Crystal  Space group  Case  Method  Remark  Result  lab value
NiAs-type CrTe  P6₃/mmc  spins alternating (0001) planes  PBE  -  largest spin moment on one atom 3.317 μB  CrTe (NiAs type, P63/mmc): ordered moment 2.45 μB (for Cr)
tetragonal SrSi₂  -  +1.5% biaxial strain in the (001) plane, other dimensions held  PBE  -  calculated band gap 0.0 eV  unstrained SrSi2 (P4332): band gap 0.04 eV (polycrystal, electrical transport)
orthorhombic Sc₂InYN₄  Cmmm  -  MS2  -  calculated smallest direct gap 1.124 eV  -
monoclinic HfTi₃O₈  Pm  +2% biaxial strain in the (001) plane  GW (G₀W₀@PBE)  -  calculated band gap 4.7 eV  -
tetragonal Gd₂Co₃OsGe₄  P4̄m2  -  PBE+U  -  lattice constant a 4.093 Å; lattice constant c 10.05 Å  -
hexagonal LiHgC₁₂  P6/mmm  on the lattice of LiZnC12  r²SCAN  -  density of states within about 0.4 eV of the Fermi level 0.125 states/eV per atom  -
monoclinic SnSiO₄  P2  -1% uniaxial strain along [010]  r²SCAN  -  lattice constant a 5.758 Å; lattice constant b 5.210 Å; lattice constant c 8.403 Å; density 4.206 g/cm³; mean distance to the nearest neighbour 1.713 Å; shortest distance from Si to its first shell of neighbours 1.616 Å  -
tetragonal WHfCN  P4/mmm  -  optB88-vdW  without LO-TO splitting  highest zone-center phonon frequency 582 cm⁻¹  -
monoclinic SnSi₂O₆  C2  +2.4% biaxial strain in the (010) plane, other dimensions held  MACE-MPA-0 (machine-learned potential)  -  energy relative to the unstrained cell 4.921 meV/atom; mean in-plane stress, positive in tension 2.123 GPa  -
rhombohedral KNaI₂  R3̄m  -  PBE  -  mean electron effective mass 0.30 electron masses  -
hexagonal TiC  P6₃mc  -  PET-OMAD-S (machine-learned potential)  -  volume 11 Å³ per atom  TiC (Fm-3m): volume 10.13 Å³/atom (diffraction)
orthorhombic TiAl₂N₃  Pmmn  -  PBEsol  -  lattice constant a 2.887 Å; lattice constant b 4.096 Å; lattice constant c 8.789 Å; density 4.596 g/cm³; mean distance to the nearest neighbour 2.021 Å  -
cubic V₆OsGe  Pm3̄  -  PBE  -  lattice constant a 4.774 Å; density 8.676 g/cm³; mean distance to the nearest neighbour 2.435 Å; shortest distance from Ge to its first shell of neighbours 2.675 Å; longest distance from Ge to its first shell of neighbours 2.675 Å  -
rhombohedral FeTiO₃  R3̄  on the lattice of FeNiO3  PBE  -  mean distance to the nearest neighbour 1.873 Å; mean distance from the Ti site to its 6 nearest neighbours 1.935 Å  -
orthorhombic BiGaS₂Te  Imm2  -  r2SCAN0  -  calculated band gap 2.5 eV  -
Sr2SnPbO6  P4/mmm  at 6 GPa  PBE  doubtful  density of states within about 0.2 eV of the Fermi level 0.015 states/eV per atom  -
orthorhombic CrTaO₄  Cmmm  -2% biaxial strain in the (001) plane  PBEsol+U  -  net magnetic moment 0.5 μB per atom  -
trigonal Ti₃Ta₃Ru₄Cu₂  P3̄m1  +2.4% biaxial strain in the (0001) plane  LDA  -  calculated band gap 0.0 eV  -
tetragonal RbZn₄As₃  P4/mmm  +0.75% biaxial strain in the (001) plane  r²SCAN  -  energy relative to the unstrained cell 0.787 meV/atom; mean in-plane stress, positive in tension 0.743 GPa  -
monoclinic TaMn₃B₄  Pm  -  PBE  -  net magnetic moment 0.2 μB per atom  -
trigonal CdZnTe₂  P3m1  -0.75% uniaxial strain along [11-20]  PBE  -  volume 33 Å³ per atom  -
monoclinic Na₂TaNbO₆  C2/c  -  PW91  -  hole mass (harmonic mean over directions) 2.362 m_e  -
trigonal TiSiC₂  P3m1  -  PBE  -  hole mass (harmonic mean over directions) 0.703 m_e; shear modulus (Hill average) 82.26 GPa; Young's modulus (Hill average) 214.5 GPa; elastic constant C11 334.8 GPa; elastic constant C12 104.2 GPa  -
tetragonal Ca₂ZrSnO₆  P4/mmm  -  PBE  -  lowest optical phonon at the zone centre (negative if imaginary) -147.2 cm⁻¹  -